First-principles data

According to rSCAN, Hf2N2O (C2/c) (-3% biaxial strain in the (001) plane) has an electron effective mass m* of 0.74 mₑ. At the optB88-vdW level, SnGeC2 (Cm) (-0.5% biaxial strain in the (001) plane) shows an electron effective mass m* of 0.19 mₑ. According to LDA+SOC, an atomically thin sheet of ordered GeSe0.5Te0.5 (uniaxially strained in-plane by +2%, normal to a shortest lattice vector) has an electron effective mass m* of 0.62 mₑ. At the PBEsol level, Mg3Zn5O8 (Cm) shows an electron effective mass m* of 0.23 mₑ. At the LDA level, MgO3Zn2 (Cm) (uniaxially strained by +2.4% along [100]) shows an electron effective mass m* of 0.21 mₑ. At the GFN1-xTB (tight binding) level, ordered WS0.25Se1.75 (Pm) (strained +2.4% in shear between [010] and [001]) (remark: doubtful) shows an electron effective mass m* of 0.58 mₑ. At the PBE level, an atomically thin sheet of PtS2Se2Sn (remark: doubtful: the result may have an error that comes from the set-up or the analysis) shows an electron effective mass m* of 0.52 mₑ. At the PBE level, BCT-zinc oxide (under biaxial strain of +3% in the (001) plane) shows an electron effective mass m* of 0.16 mₑ. When unstrained ZnO (phase not stated) is measured, the electron mass is 0.24 m_e (single crystal, bare mass, magnetic field perpendicular to c, cyclotron resonance). At the PBE level, Ge3N8SiSn2 (Pm) (under biaxial strain of -1% in the (001) plane) shows an electron effective mass m* of 0.23 mₑ. According to r2SCAN, AsGa3P2 (Imm2) (uniaxially strained by -1.2% along [001]) has an electron effective mass m* of 0.31 mₑ. At the LDA level, Cs2Pb2Cl3Br3 (Cm) (+0.8% biaxial strain in the (100) plane) shows an electron effective mass m* of 0.26 mₑ. According to PBEsol, MgZnSe2 (P3m1) has an electron effective mass m* of 0.13 mₑ. At the PBEsol level, O6PbSnTiZr (Pmm2) (remark: doubtful: the result may have an error that comes from the set-up or the analysis) shows an electron effective mass m* of 0.49 mₑ. At the PBE level, Al2BiLaO6 (P-3m1) shows an electron effective mass m* of 0.47 mₑ. At the PBEsol+D3(BJ) level, Ga4Se3S (P3m1) shows an electron effective mass m* of 0.14 mₑ. At the r2SCAN level, GaAlBN3 (P3m1) shows an electron effective mass m* of 0.40 mₑ. At the rSCAN level, AlAsGaP (Pmm2) (-2.4% [010] uniaxial strain, lateral dimensions fixed) shows an electron effective mass m* of 0.34 mₑ. At the GFN1-xTB (tight binding) level, WMoS2Se2 (P3m1) shows an electron effective mass m* of 0.97 mₑ. According to r2SCAN, Mg7SSeTe5 (Cm) has an electron effective mass m* of 0.23 mₑ. At the PBE+D3 level, Bi3SbTe6 (R3m) (under biaxial strain of -2.4% in the (0001) plane) shows an electron effective mass m* of 0.09 mₑ. According to r2SCAN, Nb2O6Sn (P-3m1) (pressurized to 4 GPa) (remark: doubtful) has an electron effective mass m* of 1.36 mₑ. According to PW91, cubic perovskite STO (pressurized to 6 GPa) has an electron effective mass m* of 0.53 mₑ. In experiments on SrTiO3 (Pm-3m), the electron mass is 1.5 mₑ (a cyclotron mass, at a low temperature, by quantum oscillations, on electron-doped single crystals). At the PBE level, dicesium trisulfide (Cmc21) shows an electron effective mass m* of 0.71 mₑ. At the PBEsol level, InN2Y (Cm) (+3.6% biaxial strain parallel to (010), zero out-of-plane strain) shows an electron effective mass m* of 0.13 mₑ. At the PBE+D3 level, InGa2AlSe6 (Cm) shows an electron effective mass m* of 0.16 mₑ. At the PBEsol level, ordered Mg0.4Cd0.6Te (R3m) (uniaxially strained by +1% along [0001]) shows an electron effective mass m* of 0.10 mₑ. At the optB86b-vdW level, Al2LaO6Y (I-42m) (under biaxial strain of -2% in the (001) plane) shows an electron effective mass m* of 0.66 mₑ. According to PBEsol, Hg6O7Si2 (C2/m) (uniaxially strained by +1% along [010]) (remark: doubtful: the k-points may have missed a band edge, or a crossing of bands) has an electron effective mass m* of 0.47 mₑ. According to LDA, tin(II) bromide (Pnma) has an electron effective mass m* of 0.89 mₑ. According to PBEsol, Al4PbSrTe8 (P422) has an electron effective mass m* of 0.27 mₑ. According to vdW-DF2, lanthanum niobate (P-4m2) (remark: doubtful) has an electron effective mass m* of 0.68 mₑ. At the r2SCAN level, Al3N4Y (P3m1) shows an electron effective mass m* of 0.34 mₑ.